Crystal & Space group & System & experimental value & Theory & Remark & Highest phonon wavenumber at q = 0 (without LO–TO splitting) [cm-1] \\
\hline
trigonal In$_{3}$Al$_{3}$P$_{2}$Sb$_{4}$ & #156 & at 1.5 GPa & - & r2SCAN meta-GGA & without LO-TO splitting & 428 \\
TaNbMoSi6 & P2 & - & - & DFT (PBEsol) & without LO-TO splitting & 421 \\
zinc-blende GaAs & F-43m & +2.4% uniaxial strain along [111] & unstrained GaAs (F-43m): highest zone-centre phonon = 268.2 cm⁻¹ (far-infrared ellipsometry) & DFT (PBEsol) & without LO-TO splitting & 261 \\
rhombohedral Ga$_{4}$BAs$_{5}$ & #160 & +0.5% uniaxial strain along [11-20] & - & DFT (PBEsol) & without LO-TO splitting & 615 \\
triclinic SiGeN$_{2}$O & #1 & -0.75% biaxial strain in the (001) plane & - & PET-OMat-S (machine-learned potential) & without LO-TO splitting & 921 \\
cubic LiCu$_{3}$ & #221 & - & - & vdW-DF2 & without LO-TO splitting & 344 \\
tetragonal ordered In$_{0.4}$Al$_{0.6}$P & #119 & at 3 GPa & - & GFN1-xTB (tight binding) & without LO-TO splitting & 407 \\
AlB2-type ScB2 & P6/mmm & +1.6% biaxial strain in the (0001) plane, other dimensions held & - & DFT-LDA & without LO-TO splitting & 736 \\
tetragonal Rb$_{2}$SrMgSb$_{2}$ & #115 & - & - & DFT (PBEsol) & without LO-TO splitting & 188 \\
tetragonal W$_{2}$MoPt & #123 & - & - & PET-MAD-S 1.6 (machine-learned potential) & without LO-TO splitting & 211 \\
rhombohedral YPdAg$_{4}$ & #160 & - & - & MACE-MPA-0 (machine-learned potential) & without LO-TO splitting & 240 \\
HfZrZnIn & P4mm & - & - & HSE03 & without LO-TO splitting & 188 \\
orthorhombic ReRh$_{2}$ & #63 & -1% biaxial strain in the (010) plane & - & DFT (PBEsol) & without LO-TO splitting & 278 \\
tetragonal Ga$_{2}$N & #141 & - & - & PET-OMat-S (machine-learned potential) & without LO-TO splitting & 523 \\
rhombohedral ordered Sc$_{0.5}$In$_{0.5}$N & #160 & -1.5% biaxial strain in the (0001) plane & - & PET-MAD-S 1.6+D3(BJ) (machine-learned potential) & without LO-TO splitting & 598 \\
cubic MgMn$_{4}$Sn & #216 & - & - & MACE-MPA-0 (machine-learned potential) & without LO-TO splitting & 228 \\
monoclinic KZrO$_{3}$ & #12 & - & - & r2SCAN meta-GGA & without LO-TO splitting & 967 \\
tetragonal MgYNO & #123 & - & - & DFT (PBEsol) & without LO-TO splitting & 518 \\
monoclinic ordered In$_{0.5}$Ga$_{0.5}$VO$_{4}$ & #12 & - & - & SevenNet-l3i5 (machine-learned potential) & without LO-TO splitting & 898 \\
rhombohedral ZnSb$_{2}$S & #160 & - & - & rVV10 & without LO-TO splitting & 262 \\
cubic ordered TaW$_{0.5}$Mo$_{0.5}$ & #216 & - & - & DFT (PBEsol) & without LO-TO splitting & 220 \\
1T-vanadium disulfide & - & +1.2% uniaxial strain along [11-20] & unstrained VS2 (P-3m1): highest zone-centre phonon = 390 cm⁻¹ (powder, 5 K, far-infrared absorption in a CsI pellet) & r2SCAN+D3(BJ) & without LO-TO splitting & 392 \\
3R-silver indium oxide & - & -3% uniaxial strain along [11-20], other dimensions held & unstrained AgInO2 (3-layer polytype, R-3m): highest zone-centre phonon = 614 cm⁻¹ (powder, Raman) & r2SCAN meta-GGA & without LO-TO splitting & 633 \\
HfZrNiSi3 & Amm2 & - & - & HSE06 hybrid DFT & without LO-TO splitting & 383 \\